Simulation summary

AlBiSc2O6 in R3, No. 146 | DFT (PBEsol) | calculated lowest direct bandgap 2.558 eV
ordered FeSe0.5Te0.5 in P4/nmm, No. 129 | PBE+D3(BJ) | density of states N(E) averaged over approximately EF ± 0.2 eV 0.707 states/eV per atom | spin polarization ratio near the Fermi energy 19.85 % | maximum site-projected spin moment 1.856 Bohr magnetons
VNb in Pm-3m, No. 221 | DFT (PBE) | bulk modulus B 175 GPa [measured: VNb (alloy, Im-3m): bulk modulus 153.8 GPa (from elastic constants measured by in-situ neutron diffraction)]
Mg2CdZnO4 in P4/mmm | DFT (PBEsol) | ΔEf -1.92 eV per atom
Hg2ZnS3 in P3m1, on the lattice of Cd2ZnS3 | MACE-MPA-0 (machine-learned potential) (remark: without LO-TO splitting) | highest Γ-point phonon frequency 302 cm-1
TaPO in P2_1/c, No. 14 | MACE-MPA-0 (machine-learned potential) | bulk modulus B 115 GPa
AlMn2LuAs in I4mm, No. 107 | DFT (r2SCAN) | density of states N(E) averaged over approximately EF ± 0.2 eV 0.541 states/eV per atom | spin polarization ratio near the Fermi energy -26.85 % | maximum site-projected spin moment 2.590 Bohr magnetons
molybdenum phosphide in P6_3/mmc, No. 194, started as P63/mmc | DFT (LDA) (remark: doubtful: it includes the strain energy of another functional's geometry) | ΔEf -0.76 eV per atom